MoSeTe, free-standing 2D crystal by DFT-r2SCAN -> lattice constant a 3.382 Å, lattice constant b 6.136 Å, height between the outermost atoms 3.902 Å
(010)-oriented CaSb₂ surface (space group P2₁/m, no. 11), 10.7 Å thick layer by DFT-r2SCAN -> work function 4.19 eV
IrCoSi2 (space group Pmc21), (010) surface, 6.2 Å film by DFT-PBE -> work function 4.76 eV
(0001)-oriented Ga₂Se₃ surface (space group P6₁22, no. 178), 12.8 Å thick layer by HSE06@PBE -> theoretical band gap 1.97 eV; vs measured: bulk Ga2Se3 (phase not stated): band gap 2.0 eV
Al₅AsInP₅ (space group R3, no. 146) by DFT-PBE -> mean electron mass 0.34 m_e
C₅MoSi₄ (space group R3m, no. 160) by DFT-PBEsol -> energy of formation -0.05 eV/atom
(010)-oriented GeMoSi₅W₂ surface (space group Cm, no. 8), 9.2 Å thick layer by DFT-PBE -> mean distance to the nearest neighbour 2.541 Å, distance between the film's outermost nuclei 7.424 Å, shortest distance between two atoms 2.510 Å
SrSiN2 (space group P21/c) by DFT-PBEsol -> lattice constant a 5.940 Å, lattice constant b 7.258 Å, lattice constant c 5.511 Å; vs measured: a = 5.975, b = 7.283, c = 5.497 Å (150 K, X-ray diffraction, on the paper's own axes)